First-principles data

1. zinc oxide: GGA-PBEsol elastic modulus C33 213.3 GPa, elastic modulus C44 36.26 GPa, Hill-averaged Poisson ratio 0.372, polycrystalline P-wave velocity 5.925 km/s, speed of sound (shear waves, polycrystal) 2.673 km/s, Debye temperature derived from elastic moduli 393.6 K; vs measured: C33 = 209.5 GPa (hexagonal), C44 = 42.47 GPa, Poisson's ratio = 0.358 (hexagonal, polycrystal, 293 K), longitudinal speed of sound = 6400 m/s (hexagonal, point group 6mm, single crystal, extensional mode), transverse speed of sound = 2.84 km/s (293 K), Debye temperature = 440 K (calorimetric, adiabatic calorimetry below 20 K)
2. Hf2ZrTiN4 [I4/mmm]: GGA-PBEsol elastic modulus C33 610.5 GPa, elastic modulus C44 131.0 GPa, Hill-averaged Poisson ratio 0.248, polycrystalline P-wave velocity 6.990 km/s, speed of sound (shear waves, polycrystal) 4.045 km/s, Debye temperature derived from elastic moduli 600.2 K
3. cristobalite-type BAsO4 [I-4], +0.5% biaxial strain in the (001) plane: GGA-PBEsol elastic modulus C33 103.1 GPa, elastic modulus C44 48.24 GPa, strain energy per atom 0.066 meV per atom, mean biaxial stress (tension positive) 0.327 GPa, Hill-averaged Poisson ratio 0.185, polycrystalline P-wave velocity 5.457 km/s
4. hexagonal diamond silicon [P63/mmc]: GGA-PBEsol elastic modulus C33 211.2 GPa, elastic modulus C44 47.07 GPa, Hill-averaged Poisson ratio 0.236, theoretical Vickers hardness (Hv, empirical model) 9.085 GPa, polycrystalline P-wave velocity 8.651 km/s, speed of sound (shear waves, polycrystal) 5.087 km/s; vs measured: Si (Fd-3m): Vickers hardness = 1100 kgf/mm², transverse speed of sound = 5.34 km/s; Si (cubic, Fd-3m): longitudinal speed of sound = 8.98 km/s (0 K); Si (phase not stated): Poisson's ratio = 0.22 (single crystal, listed for {111} silicon)
5. Zr2RuB [P63/mmc]: r²SCAN elastic modulus C33 272.6 GPa, elastic modulus C44 70.23 GPa, Hill-averaged Poisson ratio 0.370, polycrystalline P-wave velocity 5.327 km/s, speed of sound (shear waves, polycrystal) 2.417 km/s, Debye temperature derived from elastic moduli 318.9 K
6. CdI2-type ZnH2O2: PBE+D3(BJ) elastic modulus C33 71.50 GPa, elastic modulus C44 26.58 GPa, Hill-averaged Poisson ratio 0.266
7. Ca3BN3 [P4/mmm], (001) in-plane biaxial strain of -1.2%: GGA-PBEsol elastic modulus C33 153.4 GPa, elastic modulus C44 8.59 GPa, strain energy per atom 2.475 meV per atom, mean biaxial stress (tension positive) -2.329 GPa, Hill-averaged Poisson ratio 0.354
8. ordered In0.5Sc0.5N [P3m1]: GGA-PBE elastic modulus C33 162.6 GPa, elastic modulus C44 47.48 GPa, Hill-averaged Poisson ratio 0.335, polycrystalline P-wave velocity 6.157 km/s, speed of sound (shear waves, polycrystal) 3.066 km/s, Debye temperature derived from elastic moduli 413.4 K
9. wurtzite beryllium oxide [P63mc], external pressure of 10 GPa: GGA-PBEsol elastic modulus C33 532.1 GPa, elastic modulus C44 142.6 GPa, Hill-averaged Poisson ratio 0.239, polycrystalline P-wave velocity 12.23 km/s, speed of sound (shear waves, polycrystal) 7.162 km/s, Debye temperature derived from elastic moduli 1261 K; vs measured: BeO (P63mc) at ambient pressure: Poisson's ratio = 0.26 (ceramic), transverse speed of sound = 7.41 km/s (298 K), Debye temperature = 1173 K (approximate); BeO (bromellite, P63mc) at ambient pressure: C33 = 494 GPa (298 K), C44 = 147.7 GPa (single crystal); BeO (wurtzite, P63mc) at ambient pressure: longitudinal speed of sound = 12.157 km/s (298 K, Hill average from single-crystal constants, ultrasonic pulse)
10. Na2PtH4 [I4/mmm], (001) in-plane biaxial strain of -1%: GGA-PBEsol elastic modulus C33 50.48 GPa, elastic modulus C44 10.83 GPa, strain energy per atom 0.598 meV per atom, mean biaxial stress (tension positive) -0.572 GPa, Hill-averaged Poisson ratio 0.282, polycrystalline P-wave velocity 3.122 km/s
11. delafossite copper aluminum oxide [R-3m]: GGA-PBEsol elastic modulus C33 581.0 GPa, elastic modulus C44 37.94 GPa, Hill-averaged Poisson ratio 0.304, polycrystalline P-wave velocity 7.548 km/s, speed of sound (shear waves, polycrystal) 4.007 km/s, Debye temperature derived from elastic moduli 620.3 K
12. Zn2STe [P-4m2], -1.5% biaxial strain in the (001) plane: GGA-PBEsol elastic modulus C33 92.51 GPa, elastic modulus C44 35.48 GPa, strain energy per atom 3.077 meV per atom, mean biaxial stress (tension positive) -1.248 GPa, Hill-averaged Poisson ratio 0.317, polycrystalline P-wave velocity 4.434 km/s
13. ordered Sn0.125Si0.875 [P-4m2]: GGA-PBEsol elastic modulus C33 138.4 GPa, elastic modulus C44 63.64 GPa, Hill-averaged Poisson ratio 0.240, theoretical Vickers hardness (Hv, empirical model) 8.015 GPa, polycrystalline P-wave velocity 7.156 km/s, speed of sound (shear waves, polycrystal) 4.186 km/s
14. BeZnS2 [P3m1], +1.5% biaxial strain in the (0001) plane: GGA-PBEsol elastic modulus C33 182.1 GPa, elastic modulus C44 38.00 GPa, strain energy per atom 3.666 meV per atom, mean biaxial stress (tension positive) 2.557 GPa, Hill-averaged Poisson ratio 0.268, polycrystalline P-wave velocity 6.356 km/s
15. ordered Ga0.5Al0.5Sb [P-4m2], (001) in-plane biaxial strain of +2.4%: GGA-PBEsol elastic modulus C33 68.63 GPa, elastic modulus C44 38.05 GPa, strain energy per atom 7.671 meV per atom, mean biaxial stress (tension positive) 1.818 GPa, Hill-averaged Poisson ratio 0.243, polycrystalline P-wave velocity 4.246 km/s
16. CoCuAl3 [P3m1]: GGA-PBEsol elastic modulus C33 292.2 GPa, elastic modulus C44 85.91 GPa, isotropically averaged Drude plasma energy 4.723 eV, ωp (basal plane) 5.118 eV, ωp ∥ c 3.812 eV, direction-averaged ρλ 15.30 10⁻¹⁶ Ω m²